{"compound": "TaNb2W3", "space_group": "P2/m, monoclinic", "method": "PET-MAD-S 1.6 (machine-learned potential)", "V/N [Å³ per atom]": 16.9}
{"compound": "Zr2Mo3Ge4", "space_group": "P2_1/c, monoclinic", "method": "PET-OMat-S (machine-learned potential)", "V/N [Å³ per atom]": 16.9}
{"compound": "As", "space_group": "C2/m, monoclinic", "expt.": "As (R-3m): volume 21.52 Å³/atom (299 K, diffraction)", "method": "r2SCAN meta-GGA", "V/N [Å³ per atom]": 19.8}
{"compound": "Fe4GaAl3", "space_group": "Pmmm, orthorhombic", "method": "PET-OMat-S (machine-learned potential)", "V/N [Å³ per atom]": 11.9}
{"compound": "YAsO", "space_group": "Imm2, orthorhombic", "method": "DFT-LDA", "V/N [Å³ per atom]": 17.4}
{"compound": "Zr2Nb2Ta4Si3Ge", "space_group": "I4mm", "method": "GAM", "V/N [Å³ per atom]": 17.0}
{"compound": "Ba3SrPt3", "space_group": "R-3, rhombohedral", "method": "r²SCAN+SOC", "V/N [Å³ per atom]": 34.1}
{"compound": "Mg4W3TeO16", "space_group": "C2, monoclinic", "method": "GGA-PBEsol", "V/N [Å³ per atom]": 11.0}
{"compound": "Y2PdGa", "space_group": "Fm-3m, cubic", "method": "DFT-LDA", "V/N [Å³ per atom]": 20.9}
{"compound": "Mo2Rh12SnGe", "space_group": "I4/mmm, tetragonal", "method": "PET-MAD-S 1.6 (machine-learned potential)", "V/N [Å³ per atom]": 14.2}
{"compound": "Ag2ClI", "space_group": "I-42d", "method": "PET-OMAD-S (machine-learned potential)", "V/N [Å³ per atom]": 29.4}
{"compound": "D024 ZrPd3", "space_group": "P63/mmc", "expt.": "volume 15.74 Å³/atom (diffraction)", "method": "PET-OMat-S (machine-learned potential)", "V/N [Å³ per atom]": 16.3}
{"compound": "montroydite (HgO)", "space_group": "Pnma", "expt.": "volume 16.07 Å³/atom (diffraction)", "method": "rev-vdW-DF2", "V/N [Å³ per atom]": 16.7}
{"compound": "Ge2Si7C", "space_group": "R3m, rhombohedral", "method": "r2SCAN meta-GGA", "V/N [Å³ per atom]": 18.6}
{"compound": "ScIrSn", "space_group": "P-62m, hexagonal", "method": "r²SCAN+D3(BJ)", "V/N [Å³ per atom]": 18.5}
{"compound": "Pd2Ag2Al", "space_group": "I4/mmm, tetragonal", "method": "r²SCAN+SOC", "V/N [Å³ per atom]": 15.5}
{"compound": "TiSi3O8", "space_group": "Immm", "method": "rigid-ion Morse (force field)", "V/N [Å³ per atom]": 8.9}
{"compound": "KLaHf2O6", "space_group": "C2/m", "method": "r2SCAN meta-GGA", "V/N [Å³ per atom]": 18.7}
{"compound": "Sr3CaAg8Al8", "space_group": "I4mm, tetragonal", "method": "PET-MAD-S 1.6 (machine-learned potential)", "V/N [Å³ per atom]": 21.7}
{"compound": "Fr3As", "space_group": "P6_3/mmc, hexagonal", "method": "GGA-PBEsol", "V/N [Å³ per atom]": 49.5}
{"compound": "Ta2NbVO10", "space_group": "P-4m2, tetragonal", "method": "r2SCAN meta-GGA", "V/N [Å³ per atom]": 13.7}
{"compound": "Ca5Ir3O12", "space_group": "P-62m, hexagonal", "method": "HSE06 hybrid DFT", "V/N [Å³ per atom]": 12.1}
{"compound": "CdHg3S3Se", "space_group": "Amm2, orthorhombic", "method": "r2SCAN meta-GGA", "V/N [Å³ per atom]": 26.8}
{"compound": "ScSbTe", "space_group": "Pnma, orthorhombic", "method": "r2SCAN meta-GGA", "V/N [Å³ per atom]": 25.6}